{"compound": "hexagonal NiS2", "space_group": "P63mc", "system": "-2.4% uniaxial deformation along [11-20]", "measured": "unstrained NiS2 (vaesite, Pa-3): band gap = 0.27 eV (300 K, approximate value)", "method": "HISS", "calculated bandgap [eV]": 0.00}
{"compound": "2H-MoTe2", "system": "biaxially strained by +1.5% in the (11-20) plane", "measured": "unstrained MoTe2 (2H, P63/mmc): band gap = 0.88 eV (300 K, infrared measurement at ambient conditions)", "method": "DFT-HSE06", "calculated bandgap [eV]": 1.24}
{"compound": "triclinic C14H12Cl6Si2", "space_group": "P-1", "system": "under an applied pressure of 1.5 GPa", "method": "rVV10", "calculated bandgap [eV]": 3.85}
{"compound": "monoclinic Hf5PbSe8", "space_group": "C2/m", "method": "DFT-HSE06", "calculated bandgap [eV]": 0.00}